crystal  space group  case  measured  functional  volume [Å³/atom]
HfTi2NbN4  Pmm2  at 4.5 GPa  -  PBEsol  10.1
Sr2TiNbO6  I4/m  +2% biaxial strain in the (001) plane  -  SevenNet-0 (machine-learned potential)  13.2
thallium arsenic selenide  R3m  -  volume = 28.50 Å³/atom (diffraction)  PBE  31.3
TaNb2N3  P21/m  -2% uniaxial strain along [001]  -  PBEsol  10.4
BaFCl  P4/nmm  -  volume = 23.56 Å³/atom (diffraction)  SevenNet-l3i5 (machine-learned potential)  24.3
zinc selenide  P63mc  -  ZnSe (F-43m): volume = 22.55 Å³/atom (diffraction)  PBE  23.6
Ag3In3Pb2  Pmm2  at 4 GPa  -  PBE  23.3
2H-BaCoO3  P63/mmc  -  BaCoO3 (P-6m2): volume = 13.11 Å³/atom (diffraction)  PBEsol  12.9
MnAu  Pm-3m  -  -  PBE  16.4
GeSi3O8  C2  -0.8% biaxial strain in the (001) plane  -  PET-OMat-S (machine-learned potential)  15.1
Ga5P2As3  R3m  -  -  PBE  22.5
cubic CsPbBr3  Pm-3m  +3% biaxial strain in the (111) plane  unstrained CsPbBr3 (Pm-3m): volume = 40.45 Å³/atom (diffraction)  PET-OMat-S (machine-learned potential)  44.2
Al2SbAs  P-4m2  -  -  LDA  25.3
dolomite-type SrB2SnO6  -  -  volume = 11.82 Å³/atom (diffraction)  PET-MAD-S 1.6 (machine-learned potential)  11.9
ScGaB2N4  Amm2  -0.5% uniaxial strain along [010]  -  PBEsol  8.9
GeSi5N8  I-4  +2% biaxial strain in the (001) plane  -  PBEsol  10.1